BaMn3As3 [P63/m] by DFT (PBEsol) => a-axis lattice constant 8.658 Å, c-axis lattice parameter 4.075 Å, D_calc 6.614 g cm⁻³, mean nearest-neighbor separation 2.516 Å, minimum interatomic distance 2.387 Å
WSSe [Pnma, orthorhombic] by r²SCAN+D3(BJ) => a-axis lattice constant 12.89 Å, lattice parameter b 3.231 Å, c-axis lattice parameter 5.585 Å, D_calc 8.422 g cm⁻³, mean nearest-neighbor separation 2.443 Å, avg. interlayer spacing 6.444 Å
Ba2In5Al3 [C222, orthorhombic], Ga dopant on an Al site (5-fold site), 1 in 9 by r2SCAN meta-GGA => a-axis lattice constant 6.836 Å, lattice parameter b 6.848 Å, c-axis lattice parameter 11.75 Å, mean distance between the dopant and its 5 nearest neighbours 2.772 Å, ΔV_atom/V_atom -0.248 %
IrPtSi [F-43m, cubic], As dopant on a Si site, 1 in 8 by r2SCAN meta-GGA => a-axis lattice constant 5.654 Å, mean distance between the dopant and its 8 nearest neighbours 2.478 Å, ΔV_atom/V_atom 0.905 %
Hf3ZrS5Te3 [Pm] by r²SCAN+D3(BJ) => a-axis lattice constant 6.489 Å, lattice parameter b 3.749 Å, c-axis lattice parameter 12.68 Å
YRuIrB2 [I-4m2] by r2SCAN meta-GGA => a-axis lattice constant 3.914 Å, c-axis lattice parameter 9.397 Å
MnHgC4N4S4 [I-4, tetragonal] by r2SCAN meta-GGA => a-axis lattice constant 11.35 Å, c-axis lattice parameter 4.426 Å; vs measured: a = 11.31, c = 4.254 Å (X-ray diffraction)
LaInAl [Pnma, orthorhombic] by r2SCAN meta-GGA => a-axis lattice constant 7.642 Å, lattice parameter b 4.649 Å, c-axis lattice parameter 8.844 Å
HBiSe2O6 [Cmc2_1, orthorhombic] by rVV10 => a-axis lattice constant 5.778 Å, lattice parameter b 6.786 Å, c-axis lattice parameter 17.49 Å
LiMgPdSn [F-43m], In substituting for Mg, 25% In by r2SCAN meta-GGA => a-axis lattice constant 6.497 Å, mean distance between the dopant and its 8 nearest neighbours 2.848 Å, ΔV_atom/V_atom 1.902 %
Hf3AlN [Cmcm, orthorhombic], As dopant on an Al site, 1 in 6 by r2SCAN meta-GGA => a-axis lattice constant 3.315 Å, lattice parameter b 11.34 Å, c-axis lattice parameter 8.766 Å, mean distance between the dopant and its 8 nearest neighbours 2.819 Å, ΔV_atom/V_atom -0.844 %
CoPt2Cu [P4/mmm, tetragonal] by r2SCAN meta-GGA => a-axis lattice constant 2.720 Å, c-axis lattice parameter 7.241 Å, D_calc 15.89 g cm⁻³, mean nearest-neighbor separation 2.634 Å, minimum interatomic distance 2.626 Å
Rb4CdP2 [R-3m, rhombohedral] by r2SCAN meta-GGA => a-axis lattice constant 5.960 Å, c-axis lattice parameter 27.77 Å
RuOsTe4 [P2/m] by r2SCAN meta-GGA => a-axis lattice constant 5.328 Å, lattice parameter b 4.056 Å, c-axis lattice parameter 6.439 Å
EuGa4 [I4/mmm, tetragonal] by DFT (PBEsol) => a-axis lattice constant 4.332 Å, c-axis lattice parameter 10.44 Å, D_calc 7.307 g cm⁻³, mean nearest-neighbor separation 2.663 Å, minimum interatomic distance 2.435 Å; vs measured: a = 4.39, c = 10.672 Å (tetragonal BaAl4-type, 90 K, single crystal X-ray diffraction)
Mn3Fe6CoPt2 [Pmm2, orthorhombic] by DFT (PBEsol) (remark: doubtful) => a-axis lattice constant 3.576 Å, lattice parameter b 3.581 Å, c-axis lattice parameter 10.88 Å